First-principles data

[GLLB-SC] Ba3SSe2 in Immm, +4.5% shear strain between [001] and [100] (remark: doubtful): me* = 0.45 m₀
[DFT-r2SCAN] Al1 Ga1 P1 Sb1 in No. 26: transverse wave speed cT in a polycrystalline solid = 3.115 km/s, θD^el = 354.5 K
[DFT-PBEsol] Mn7 Pd3 in No. 12 (remark: doubtful): calculated bandgap = 0.00 eV
[DFT-r2SCAN] Co1 Cs1 H6 Zn1 in No. 149: lowest Γ-point phonon frequency excluding acoustic modes (imaginary reported as negative) = 50.32 1/cm
[MACE-MPA-0 (machine-learned potential)] P1 W1 in No. 141: heat of formation = -0.09 eV/atom
[DFT-r2SCAN] O3 Sn1 Zr1 in No. 38: orientationally averaged effective hole mass (harmonic average) = 0.575 m₀
[r2SCAN-L] Ag2 In1 Sc3 in No. 123: V/N = 20.8 Å³ per atom
[DFT-r2SCAN] orthorhombic Ta3N5, under uniaxial strain of -1.5% in the [001] direction (remark: doubtful): orientationally averaged effective hole mass (harmonic average) = 0.561 m₀
[rVV10] C5H4N2Se2 in No. 11, (010) plane strained biaxially by -1%: V/N = 11.8 Å³ per atom
[DFT-PBEsol] B1 In5 P6 in No. 12, P = 10 GPa: V/N = 17.2 Å³ per atom
[MACE-MPA-0 (machine-learned potential)] Al5 Ti6 V1 in No. 10: V/N = 16.1 Å³ per atom
[DFT-HSE06] Au1 Pd2 V1 in No. 166: heat of formation = -0.17 eV/atom
[DFT-r2SCAN] Mo1 Se2 in No. 12, P = 1 GPa: calculated bandgap = 0.00 eV; vs lab value: Mo1 Se2 (2H, P63/mmc) at ambient pressure: band gap = 1.08 eV (300 K, photocurrent spectroscopy)
[HSE06@PBE] Ba2LaSbO6 in R-3, -1.5% biaxial strain in the (0001) plane, other dimensions held: calculated bandgap = 6.19 eV
[DFT-r2SCAN] Bi5 P1 Sc6 in No. 12: mean bond length between the Bi site and its 6 nearest neighbours = 2.995 Å
[SevenNet-l3i5 (machine-learned potential)] Al4 Co4 Nb1 Ta1 Ti2 in No. 8: heat of formation = -0.42 eV/atom